Simulation summary

Crystal; Space group; System; Functional; Remark; Result; experimental value
Ga-I; -; with +2.4% equibiaxial strain applied parallel to (100); DFT (PBE); -; "lattice parameter b 7.944 Å; c lattice constant 4.685 Å"; Ga (Cmce): a = 4.523, b = 7.661, c = 4.524 Å (diffraction, on the paper's own axes)
Sb₂S₃; C2/m, no. 12; substitutional As on the S site (3-fold site), 1 in every 18 substituted; r2SCAN+D3(BJ); -; "lattice parameter b 3.801 Å; c lattice constant 9.120 Å; doped-site bond distance d_avg, averaged over the 3 nearest neighbours 2.675 Å; change in cell volume per atom -2.611 %"; -
orthorhombic perovskite CrLaO₃; -; substitutional N on the O site (site 2 of 2), dopant: N, 8.33%; DFT-LDA; "not the ground state; doubtful"; "lattice parameter b 7.648 Å; doped-site bond distance d_avg, averaged over the 2 nearest neighbours 1.850 Å; change in cell volume per atom -0.856 %"; -